compound, space group, case, method, remark, result, observed
AlGaHgSe3Te, "P1, no. 1", -, HSE06, -, a-axis length 5.882 angstrom; cell parameter along the b axis 5.956 angstrom; c 6.859 angstrom; density 5.628 g/cc; average nearest-neighbor distance ⟨dNN⟩ 2.479 angstrom, -
LaY3Ag2, P4/mmm, +2.4% uniaxial strain along [110], r2SCAN, -, a-axis length 3.658 angstrom; c 12.58 angstrom; density 6.130 g/cc; average nearest-neighbor distance ⟨dNN⟩ 3.191 angstrom; shortest Y–neighbor distance in the first coordination shell 3.088 angstrom; maximum distance from Y to its first-shell neighbors 3.200 angstrom, -
YbFCl, "P4/nmm, no. 129", 6 GPa, HSE06, doubtful: two programs disagree under PBEsol, a-axis length 3.709 angstrom; c 6.502 angstrom; density 8.446 g/cc; average nearest-neighbor distance ⟨dNN⟩ 2.442 angstrom; shortest F–neighbor distance in the first coordination shell 2.250 angstrom; maximum distance from F to its first-shell neighbors 2.250 angstrom, "YbFCl (PbFCl type (matlockite), P4/nmm) at ambient pressure: a = 3.94, c = 6.825 Å"
Ag2GeSSe2, "Cmc21, no. 36", -2.4% isotropic strain within the (001) plane, HSE06, -, a-axis length 12.15 angstrom; cell parameter along the b axis 7.071 angstrom; c 6.713 angstrom; density 5.507 g/cc; average nearest-neighbor distance ⟨dNN⟩ 2.376 angstrom; shortest Ag–neighbor distance in the first coordination shell 2.550 angstrom, -
YbNi2Ge2, I4/mmm, +3% uniaxial strain along [001], r2SCAN, -, a-axis length 3.973 angstrom; c 10.13 angstrom; density 9.054 g/cc; average nearest-neighbor distance ⟨dNN⟩ 2.487 angstrom; shortest Ni–neighbor distance in the first coordination shell 2.335 angstrom; maximum distance from Ni to its first-shell neighbors 2.335 angstrom, "unstrained YbNi2Ge2 (CeAl2Ga2 type, I4/mmm): a = 4.001, c = 9.733 Å"
Sr4AgAuO6, Cmcm, at 20 GPa, r2SCAN, -, a-axis length 12.51 angstrom; cell parameter along the b axis 5.152 angstrom; c 10.01 angstrom; density 7.729 g/cc; average nearest-neighbor distance ⟨dNN⟩ 2.129 angstrom; mean distance d_avg of the 7 nearest atoms from the Sr site 2.515 angstrom, -
AlCo2Nd2, "Immm, no. 71", 5 GPa, PBEsol, -, a-axis length 4.120 angstrom; cell parameter along the b axis 5.347 angstrom; c 7.736 angstrom; density 8.445 g/cc; average nearest-neighbor distance ⟨dNN⟩ 2.561 angstrom, -
MgC2, P42/mnm, -, r2SCAN+rVV10, -, a-axis length 3.926 angstrom; c 4.899 angstrom; density 2.126 g/cc; average nearest-neighbor distance ⟨dNN⟩ 1.549 angstrom, "a = 3.934, c = 5.021 Å (powder, diffraction), density 2.1 g/cm³ (tetragonal)"